DFT results

[r²SCAN] Ba2H7Re (Cm): lowest q = 0 optical phonon frequency ν_opt (minus sign if imaginary) = 34.46 cm-1, ε_∞ (isotropic average) = 4.172, n_avg (long-wavelength limit, mean over directions) = 2.042
[PET-MAD-S 1.6 (machine-learned potential)] N3Ta2V (R32): isotropic shear modulus μ (Hill approximation) = 216.2 GPa, modulus of elasticity (Hill average) = 535.3 GPa, elastic stiffness coefficient c11 = 609.8 GPa, elastic stiffness coefficient c12 = 211.0 GPa, elastic stiffness coefficient c13 = 166.3 GPa, elastic stiffness coefficient c33 = 765.0 GPa
[PBEsol+D3] zinc-blende mercury selenide, +1% isotropic strain within the (110) plane (remark: without LO-TO splitting): top zone-centre optical mode = 136 cm-1; vs experiment: unstrained HgSe (F-43m): highest zone-centre phonon = 133 cm⁻¹ (90 K, Raman scattering)
[PET-OMat-S (machine-learned potential)] B2NP (Pmn2_1), at 3 gigapascals: mean atomic volume = 8.5 Å³/atom
[DD-RSH-CAM] dolomite C2CaMgO6 (R-3), +1% [0001] uniaxial strain: calculated lowest direct band-gap energy E_dir = 10.68 eV
[PBEsol] MgCaTe2 (P4/mmm): lowest q = 0 optical phonon frequency ν_opt (minus sign if imaginary) = 40.27 cm-1
[PBEsol] Br4CsI2KTe (I-4m2) (remark: doubtful: the cell and its end members may not have kept one structure): enthalpy of mixing ΔH_mix from the I4/mmm end members Cs2TeBr4I2 and K2TeBr4I2 = 1.891 meV atom⁻¹
[HSE06] Ba3Cu2O5S2Sc2 (I4/mmm), -1.5% [001] uniaxial strain: calculated E_g = 2.97 eV; vs experiment: unstrained Ba3Cu2O5S2Sc2 (I4/mmm): band gap = 3.24 eV (powder, diffuse reflectance)
[HSE06] ordered Cd0.75Hg0.25Se0.625Te0.375 (P3m1): calculated lowest direct band-gap energy E_dir = 0.380 eV, directionally averaged hole effective mass (harmonic mean) = 0.213 m0
[HSE06] AlS4W (Cmmm): mean atomic volume = 18.9 Å³/atom
[r²SCAN] Sn4Sr (I4/mmm): mean atomic volume = 31.6 Å³/atom; vs experiment: Sn4Sr (Cmcm): volume = 28.32 Å³/atom (293 K, diffraction)
[HSE06] Li4SrSb2 (R-3m): calculated E_g = 1.16 eV
[PBEsol] AgAlCo2 (P3m1), +1% [1-100] uniaxial strain (remark: without LO-TO splitting): top zone-centre optical mode = 326 cm-1
[PET-OMat-S (machine-learned potential)] AlCaIn (P-62m): elastic stiffness coefficient c44 = 32.18 GPa, Poisson's ratio ν_H in the Hill approximation = 0.288, longitudinal sound speed in the polycrystalline material = 4.172 km/s, isotropic aggregate V_S = 2.275 km/s, Debye characteristic temperature from elastic data = 257.4 K
[HSE06] BeHg4Se5 (I-4): calculated lowest direct band-gap energy E_dir = 0.592 eV, directionally averaged hole effective mass (harmonic mean) = 0.136 m0
[PBEsol] BeP2Rb4 (R-3m): directionally averaged hole effective mass (harmonic mean) = 1.699 m0, isotropic shear modulus μ (Hill approximation) = 7.80 GPa, modulus of elasticity (Hill average) = 20.30 GPa, elastic stiffness coefficient c11 = 29.79 GPa, elastic stiffness coefficient c12 = 11.77 GPa
[r²SCAN+D3(BJ)-ATM] BeK2P2Rb2 (R3m): ε_∞ (isotropic average) = 4.023, n_avg (long-wavelength limit, mean over directions) = 2.006
[HSE06] AgCuIn2 (Pm): electronic density of states near the Fermi level (within about 0.2 eV) = 0.310 states/eV per atom
[EAM (force field)] Pt4Cu (I4/m): lowest q = 0 optical phonon frequency ν_opt (minus sign if imaginary) = 93.55 cm-1
[r²SCAN] Al2Te3 (Cc), at 1 GPa: unit-cell edge length a = 7.246 Å, lattice parameter b = 12.69 Å, c-axis lattice parameter = 7.221 Å, theoretical density = 4.612 g/cm3, mean nearest-neighbour distance = 2.589 Å, shortest Al–neighbor distance in the first coordination shell = 2.542 Å; vs experiment: Al2Te3 (hexagonal, P63mc) at ambient pressure: density = 4.5 g/cm³
[HSE06] Ga3AlN4 (Cm): calculated E_g = 1.64 eV; vs experiment: Ga3AlN4 (alloy, P63mc): band gap = 3.95 eV (film, 106 nm, 300 K, spectroscopic ellipsometry)
[r²SCAN] AgCoIrNi (Pmm2), +0.5% [010] uniaxial strain: lowest q = 0 optical phonon frequency ν_opt (minus sign if imaginary) = 78.14 cm-1
[PBEsol] L12 InNi3, +2% [110] uniaxial strain: net magnetization = 0.17 μ_B/atom
[MACE-MPA-0 (machine-learned potential)] CuMgNiSc (F-43m): lowest q = 0 optical phonon frequency ν_opt (minus sign if imaginary) = 95.74 cm-1